Computed values

1. Bi2O3 [Fdd2], -1% biaxial strain in the (010) plane: DFT (PBEsol) calculated bandgap energy 1.41 eV [experimental value: unstrained Bi2O3 (P21/c): band gap 2.9 eV]
2. Fe4As [P-43m]: PET-OMat-S (machine-learned potential) elastic constant C11 -26.42 GPa, elastic constant C12 132.1 GPa, elastic constant C44 -514.1 GPa
3. Li3PS2Se2 [Fmm2], -1.5% strain applied along the [001] axis: DFT (PBE) V/N 21.7 Å³ per atom
4. Ag3Al [Pmmn]: DFT (PBEsol) V/N 16.2 Å³ per atom
5. CoAuAg2 [Pmm2], AFM, alternating (010) planes: DFT (PBEsol) calculated bandgap energy 0.00 eV
6. Sr2InTaO6 [P4/mmm]: HSE06@PBE calculated lowest direct bandgap 4.229 eV [experimental value: Sr2InTaO6 (P21/c): band gap 3.84 eV (powder, diffuse reflectance)]
7. Sc3InGa2N6 [P3m1], -1.2% biaxial strain in the (0001) plane: DFT (r2SCAN) a 3.115 Å, lattice parameter c 15.29 Å, density ρ 6.114 g/cc, mean NN distance 2.187 Å, shortest Sc nearest-neighbour distance 2.207 Å, longest center-to-vertex distance in the Sc coordination polyhedron 2.228 Å
8. cubic perovskite MgTiO3: TASK calculated lowest direct bandgap 3.413 eV [experimental value: MgTiO3 (R-3): band gap 3.7 eV (298 K)]
9. TiZrCN [P4/mmm], -1.5% strain applied along the [100] axis: DFT (r2SCAN) electronic density of states near the Fermi level (within about 0.2 eV) 0.315 states/eV per atom, mean Fermi velocity ⟨v_F⟩ 6.432 10⁵ m/s, E(ε) − E(0) 3.457 meV atom⁻¹, uniaxial stress (tension positive) -6.510 GPa
10. TlI [Cmcm]: PW91 calculated lowest direct bandgap 2.087 eV [experimental value: band gap 2.79 eV]
11. CaZn2O3 [P3m1]: DFT (LDA) (remark: doubtful: it includes the strain energy of another functional's geometry) enthalpy of formation -2.18 eV per atom
12. GeSi5 [C2/m], -3% strain applied along the [010] axis: DFT (LDA) a 14.37 Å, lattice parameter b 3.718 Å, lattice parameter c 9.223 Å, density ρ 2.987 g/cc, mean NN distance 2.323 Å, shortest Ge nearest-neighbour distance 2.345 Å
13. Sc3GaAl2N6 [Cm]: DFT (PBE) hole eff. mass (directional harmonic avg.) 1.524 m_e
14. TaReSn2S8 [Pmm2]: r2SCAN+D3(BJ) density ρ 5.698 g/cc, mean NN distance 2.459 Å, a 3.387 Å, lattice parameter b 11.98 Å, lattice parameter c 6.183 Å, mean Re-site bond distance (CN = 6) 2.402 Å
15. wolframite-type ScNbO4 [P2/c]: WC calculated bandgap energy 3.38 eV [experimental value: optical gap 4.8 eV (from a fit with excitons, not a Tauc plot, at room temperature, by diffuse reflectance, on a powder)]
16. wurtzite GaSb [P6_3mc], (0001) biaxial strain, ε = -1%: DFT (PBEsol) (remark: without LO-TO splitting) ω_max(Γ) 227 1/cm [experimental value: unstrained GaSb (zinc blende, F-43m): highest zone-centre phonon 225.6 cm⁻¹ (Raman scattering)]
17. ScAlO3 [Imma]: DFT (LDA) (remark: doubtful: it includes the strain energy of another functional's geometry) enthalpy of formation -3.65 eV per atom
18. Mg3ScAg4 [Im-3m]: vdW-DF2 Fermi-level density of states 0.673 states/eV per atom
19. PtPdCo4 [R-3m]: EAM (force field) elastic constant C11 279.0 GPa, elastic constant C12 155.3 GPa, elastic constant C13 38.91 GPa, elastic constant C33 349.7 GPa, elastic constant C44 -46.65 GPa
20. Li4NH [I4_1/a], (100) biaxial strain, ε = +1%: MACE-MPA-0 (machine-learned potential) E(ε) − E(0) -1.841 meV atom⁻¹, mean biaxial stress (tension positive) 0.546 GPa
21. NaLaRu2O6 [I-42m], +1.6% biaxial strain in the (001) plane: DFT (PBE) strain perpendicular to the (001) plane -1.100 %
22. Mg3Co5O8 [Pm]: DFT (PBEsol) (remark: not the ground state) mean Co-site bond distance (CN = 4) 1.952 Å
23. TiMo [R-3m]: DFT (LDA) electronic density of states near the Fermi level (within about 0.2 eV) 1.276 states/eV per atom, mean Fermi velocity ⟨v_F⟩ 4.109 10⁵ m/s
24. InB7N8 [P-6m2]: r2SCAN+D3(BJ) density ρ 2.941 g/cc, mean NN distance 1.584 Å, a 2.744 Å, lattice parameter c 26.20 Å, mean In-site bond distance (CN = 3) 1.584 Å
25. Cd2Ga2O5 [P-3m1], at a pressure of 4 GPa: vdW-DF2 V/N 12.4 Å³ per atom
26. Zn8S5Se3 [P3m1], -1% strain applied along the [1-100] axis: HSE06@PBE calculated bandgap energy 2.45 eV
27. GaBAs2 [R3m]: DFT (PBEsol) density ρ 5.335 g/cc, mean NN distance 2.170 Å, a 3.677 Å, lattice parameter c 18.38 Å, avg. 1NN shell distance (As site) 2.229 Å
28. CuAlC2O6 [R-3], +1.5% biaxial strain in the (0001) plane: GW (G0W0@PBE) calculated lowest direct bandgap 3.400 eV
29. NdFeAuSi3 [P-6m2]: MACE-MPA-0 (machine-learned potential) lowest zone-centre optic mode frequency (negative when imaginary) -66.74 1/cm
30. Mg2Bi [P6/mmm]: DFT (LDA) V/N 25.5 Å³ per atom
31. TaSbO5 [I4mm], at 6 GPa: DFT (PBEsol) change in cell volume -4.586 %
32. BiSbTe3 [P2_1/m]: PBE+D3(BJ) enthalpy of formation -0.18 eV per atom